DFT results

Formula  Space group  System  Theory  Remark  Theoretical band gap [eV]  experimental value
magnesium gold nitride (Mg2AuN)  R3m, no. 160  -  HSE  -  0.0  -
gadolinium vanadate  P4/nbm, no. 125  uniaxial [110] strain of -1%  HISS  -  4.6  -
Cs2Pd2RbS4Tl  Cm, no. 8  +3.38% shear deformation between [001] and [010]  WC  -  1.0  -
Sc-Pt-Ga compound ScPtGa  P-6m2, no. 187  -  HSE  -  0.0  -
Pb4SSe2Te  P2/m, no. 10  -  M06-SX  -  0.7  -
AtBr3Hf4N4  Fmm2, no. 42  -  vdW-DF2  -  2.1  -
Rh-Pt-Al compound RhPtAl2  Fm-3m, no. 225  -  HSE  -  0.0  -
Pd-Ni compound Pd4Ni  I4/mmm, no. 139  uniaxial [110] strain of -2%  HSE  -  0.0  -
rubidium lithium yttrium iodide (Rb2LiYI6)  Fm-3m, no. 225  -  HSE  -  4.0  -
AlBGaSb3  Imm2, no. 44  -  HSEsol  -  0.6  -
Zr-Ti-Zn-Ag compound Zr6Ti4ZnAg  I4/mmm, no. 139  -  WC  -  0.0  -
Ac4N2Se3  C2/m, no. 12  -  r²SCAN  doubtful: this method may have relaxed the cell to another structure than the given one  1.7  -
Al3BP3As  Pmm2  -1.5% biaxial strain in the (001) plane  DD-RSH-CAM  -  1.3  -
laitakarite (Bi4Se3)  -  biaxial ε_∥ = +1%, (0001) plane  HISS  -  0.0  -
iodine  P2/c, no. 13  biaxial ε_∥ = -1%, (001) plane  rVV10  -  0.6  unstrained I (Cmce): band gap 1.25 eV (bulk crystalline iodine)
Br3ClKOV  P1, no. 1  -  DSH  -  3.5  -
Ti2N2S  P-3m1  on the lattice of Hf2N2S  HSE  doubtful  0.4  -
cesium potassium gold antimonide (CsK3Au2Sb2)  Pm, no. 6  lattice fixed to that of CsK3Au2As2  TASK  -  1.8  -
hexagonal-diamond germanium  P63/mmc, no. 194  -  HSEsol  -  0.4  -
indium(I) selenide  P-3m1, no. 164  biaxial ε_∥ = -1%, (11-20) plane  LDA  -  0.0  -
silver copper indium selenide (AgCuIn2Se4)  I-4, no. 82  -  rev-vdW-DF2  -  0.0  AgCuIn2Se4 (alloy, I-42d): band gap 1.09 eV (film, 300 K, optical transmission)
As4GeHg2Si  I-42m, no. 121  lattice fixed to that of Cd2GeSiAs4  HSE  -  0.0  -
Ca2SeF2  Fmmm  -  WC  -  2.8  -
barium phosphide (Ba5P4)  Cmce, no. 64  (001) in-plane biaxial strain of +3%, no out-of-plane cell relaxation  GLLB-SC  -  2.4  -